Computed values

HfTi3Si2Ge2 in Pm, monoclinic was studied in r2SCAN meta-GGA, where its E_form equals -0.69 eV/atom.

Ag3Sn4 in Amm2, orthorhombic was studied in DFT (PBE), where its E_form equals 0.06 eV/atom.

Within SevenNet-0 (machine-learned potential), InGa3Se4 in P3m1 (remark: doubtful: it includes the strain energy of another functional's geometry) is found to have an E_form of -0.55 eV/atom.

Within PET-OMat-S (machine-learned potential), TaWCo4 in P-6m2, hexagonal is found to have an E_form of -0.11 eV/atom.

Within DFT-LDA, RuTaNbO6 in C2/m, monoclinic (remark: doubtful: it includes the strain energy of another functional's geometry) is found to have an E_form of -2.50 eV/atom.

LiCuGa2S4 in Aem2, orthorhombic was studied in DFT (PBEsol), where its E_form equals -0.78 eV/atom.

Within r²SCAN+rVV10, LaGaAl2O6 in R3, rhombohedral is found to have an E_form of -3.05 eV/atom.

Within r2SCAN meta-GGA, La2ZnPbO6 in P4/mmm (remark: doubtful: it includes the strain energy of another functional's geometry) is found to have an E_form of -2.30 eV/atom.

Ga2AlN2As in P3m1, trigonal was studied in WC (remark: doubtful: it includes the strain energy of another functional's geometry), where its E_form equals -0.53 eV/atom.

defect chalcopyrite zinc gallium sulfide was studied in PBEsol+D3 (remark: doubtful: it includes the strain energy of another functional's geometry), where its E_form equals -0.96 eV/atom.

Within DFT (PBE), lautite (CuAsS) is found to have an E_form of -0.18 eV/atom. In experiments on CuAsS (Pnma), the formation enthalpy is -64.11 kJ/mol (298 K, EMF with Cu+ solid electrolyte).

strontium metavanadate in Fm-3m, cubic was studied in DFT (PBE), where its E_form equals -2.40 eV/atom.

SnGe3Te4 in C2/m was studied in r2SCAN meta-GGA, where its E_form equals -0.06 eV/atom.

Within PET-MAD-S 1.6+D3(BJ) (machine-learned potential), 19H-carborundum is found to have an E_form of -0.36 eV/atom. Measurements on SiC (3C, F-43m) find a formation enthalpy of -62.7 kJ/mol (298 K).

Within DFT (PBEsol), MgZn3Se4 in R3m, rhombohedral is found to have an E_form of -0.79 eV/atom.

SnPb4Se5 in I-4m2, tetragonal was studied in DFT (PBEsol), where its E_form equals -0.28 eV/atom.

CrB2C2 in Pnnm, orthorhombic was studied in DFT (PBE), where its E_form equals -0.03 eV/atom.

TiTaC2 in P4/mmm, tetragonal was studied in DFT (PBE), where its E_form equals -0.83 eV/atom.

Within DFT (PBE), TbHoCoGe2 in C2/m, monoclinic is found to have an E_form of -0.75 eV/atom.

Within DFT (PBE), TlInClBr in P4mm, tetragonal is found to have an E_form of -0.85 eV/atom.

FeNbO2F2 in Imma, orthorhombic was studied in PBE+U, where its E_form equals -2.58 eV/atom.

Within DFT (PBE), BaNi8P4 in I4/m, tetragonal is found to have an E_form of -0.64 eV/atom.

lead zirconate titanate 50/50 in P4mm, tetragonal was studied in r2SCAN meta-GGA (remark: doubtful: it includes the strain energy of another functional's geometry), where its E_form equals -2.67 eV/atom.

Mo2Cr2CN3 in P-6m2 (P-6m2 order with 15% unlike pairs) was studied in DFT (PBEsol), where its E_form equals -0.53 eV/atom.